PBEsol+D3(BJ) gives a nanosheet of Sn$_3$Ge$_2$S$_5$Se$_5$ (space group Cm, No. 8) (2-layer stack) (remark: doubtful) an IP of 5.56 eV.

DFT-PBEsol predicts that a (001) slab of Tl$_2$ZnF$_4$ (space group I4/mmm, No. 139) (6.9 Å slab) has an IP of 6.08 eV.

DFT (LDA) gives a (001) slab of AuAsTe (space group C2/m, No. 12) (6.6 Å slab) an IP of 4.59 eV.

DFT-PBEsol predicts that a (010) slab of ZrO$_2$ (zirconium(IV) oxide) (space group C2/m, No. 12) (11.8 Å slab) has an IP of 6.50 eV.

DFT-PBEsol gives a thin film exposing the (10$\bar{1}$0) face of GaF$_3$ (gallium(III) fluoride) (ca. 7 Å thick, outermost fluorine exchanged for chlorine) an IP of 8.71 eV.

r²SCAN+D3(BJ)-ATM predicts that a (010) slab of SrCa$_2$Te$_3$ (space group Immm, No. 71) (6.4 Å slab) has an IP of 4.98 eV.

DFT (LDA) gives a (0001) slab of In$_2$Te$_3$ (indium sesquitelluride) (space group R$\bar{3}$c, No. 167) (10.0 Å slab) an IP of 5.61 eV.

DFT (r2SCAN) gives a (010) slab of YScO$_4$ (space group Cm, No. 8) (7.1 Å slab) an IP of 4.55 eV.

DFT (r2SCAN) predicts that the (100) surface of BaAlSiF (space group P4/nmm) (12.6 Å film) has an IP of 3.22 eV.

HISS predicts that the (11-20) surface of Cs2LiIrBr6 (space group P-3m1) (11.2 Å film) has an IP of 6.67 eV.

Experiment gives SnSe (orthorhombic (GeS-type, Pnma)) an ionisation energy of 4.92 eV ((100) face, XPS secondary cut-off). DFT-PBEsol predicts that a (100) slab of SnSe (stannous selenide) (space group I4/m, No. 87) (11.4 Å slab) has an IP of 5.03 eV.

rVV10 gives a nanosheet of CoSb$_2$F$_{12}$ (cobalt(II) hexafluoroantimonate) (space group P$\bar{1}$, No. 2) (number of layers: 1) an IP of 8.20 eV.

DFT (r2SCAN) gives a (010) slab of GaO (gallium(II) oxide) (space group Immm, No. 71) (9.9 Å slab) an IP of 5.52 eV.

AM05 gives the (100) surface of K2NaTiOF5 (space group I4mm) (11.7 Å film) an IP of 6.58 eV.

BEEF-vdW predicts that a (100) slab of Ba$_2$HfSe$_4$ (space group I4/mmm, No. 139) (12.8 Å slab) has an IP of 4.66 eV.

BLYP+D3 gives a (010) slab of InAl$_4$As$_3$Sb$_2$ (space group Cm, No. 8) (4.2 Å slab) an IP of 4.90 eV.